First-principles data

Crystal; Space group; Case; measured; Theory; Remark; Result
BeCuAgGeS4; I-4; -; -; r2SCAN meta-GGA; -; hole effective mass (harmonic mean over directions) 0.443 m0
Ca2HgCuP2 (calcium mercury copper phosphide); P-6m2; -; -; r2SCAN meta-GGA; -; lowest Γ-point phonon frequency excluding acoustic modes (imaginary reported as negative) -143.6 1/cm
VSi2; Fddd; -1.5% biaxial strain in the (100) plane; -; DFT-LDA; -; electronic DOS in a window of about ±0.2 eV centered on the Fermi energy 0.503 states/eV per atom
HfNi3 intermetallic; Pm-3m; -; -; DFT (PBEsol); -; atomic volume 12.5 Å3/atom
GdIr2Ga2 intermetallic; I4/mmm; [001] axis strained uniaxially by -2%; -; r2SCAN meta-GGA; -; calculated energy gap 0.00 eV
Rb4HCl2Br; P2/m; -; -; DFT (PBEsol); doubtful; hole effective mass (harmonic mean over directions) 4.331 m0
ordered Mg0.25Cd0.25Zn0.5O; Cmmm; -; -; DD-RSH-CAM; -; calculated E_g (direct) 3.566 eV
ordered MgHf0.5Zr1.5In3; I4mm; -; -; r2SCAN+D3(BJ)-ATM; -; electronic DOS in a window of about ±0.4 eV centered on the Fermi energy 0.485 states/eV per atom
CsZn4BiAs2 (cesium zinc bismuth arsenide); P4/mmm; at 1 GPa; -; r2SCAN meta-GGA; -; "a 4.235 angstrom; length of lattice vector c 11.01 angstrom; density ρ 6.334 g/cm^3; mean distance to the closest neighbouring atom 2.705 angstrom; d_min(Cs–first shell) 3.758 angstrom; longest Cs bond length in the first coordination shell 4.235 angstrom"
ordered YSi0.5Ge1.5; C2221; -; -; rev-vdW-DF2; -; electronic DOS in a window of about ±0.4 eV centered on the Fermi energy 0.371 states/eV per atom
Zr3MoN4 (zirconium molybdenum nitride); Pmm2; -; -; PET-OMat-S (machine-learned potential); -; atomic volume 11.5 Å3/atom
SrIrZnCd intermetallic; Cm; -; -; DFT (PBEsol); -; atomic volume 23.7 Å3/atom
In6BiSbTe4; C2/m; -; -; r2SCAN meta-GGA; -; lowest Γ-point phonon frequency excluding acoustic modes (imaginary reported as negative) 31.28 1/cm
Cu2CdSnSTe3; Cm; at 1 GPa; -; HSE06 hybrid DFT; -; atomic volume 27.5 Å3/atom
BaMoS4; I41/a; -; -; r2SCAN meta-GGA; -; atomic volume 28.6 Å3/atom
MgLaCuP2 (magnesium lanthanum copper phosphide); P3m1; -0.8% equibiaxial strain in (11-20); -; HSE06 hybrid DFT; -; calculated energy gap 1.11 eV
TiRuIrAl intermetallic; F-43m; -; -; rev-vdW-DF2; -; "Voigt–Reuss–Hill shear modulus 139.1 GPa; Young's modulus (Voigt–Reuss–Hill average) 348.4 GPa; elastic stiffness coefficient c11 424.8 GPa; elastic stiffness coefficient c12 139.1 GPa; elastic stiffness coefficient c44 136.7 GPa"
AgCuIn2 intermetallic; Amm2; -; -; HSE06 hybrid DFT; doubtful: it includes the strain energy of another functional's geometry; heat of formation 0.01 eV per atom
full-Heusler HfCo2Ga; -; [111] axis strained uniaxially by -1%; -; r2SCAN meta-GGA; -; atomic volume 13.3 Å3/atom
AuAlS2 (gold aluminum sulfide); C2/c; -0.75% equibiaxial strain in (001); -; PBEsol+D3; -; atomic volume 18.1 Å3/atom
NaSbTe2; R-3m; -; NaSbTe2 (alloy, Fm-3m): band gap = 0.47 eV; M06-SX; -; calculated energy gap 1.35 eV
BaN6 (barium nitride); Fddd; using the CaN6 cell parameters; -; r2SCAN meta-GGA; -; "mean distance to the closest neighbouring atom 1.358 angstrom; average nearest-neighbor distance at the 8-coordinate Ba site 2.615 angstrom"
TiSnTe6 (titanium tin telluride); Pm; -; -; rev-vdW-DF2; -; heat of formation -0.22 eV per atom
BaAgIn6; P4/mmm; -; -; PET-OMat-S (machine-learned potential); -; "Voigt–Reuss–Hill shear modulus 14.60 GPa; Young's modulus (Voigt–Reuss–Hill average) 38.54 GPa; elastic stiffness coefficient c11 51.41 GPa; elastic stiffness coefficient c12 21.40 GPa; elastic stiffness coefficient c13 30.65 GPa; elastic stiffness coefficient c33 55.13 GPa"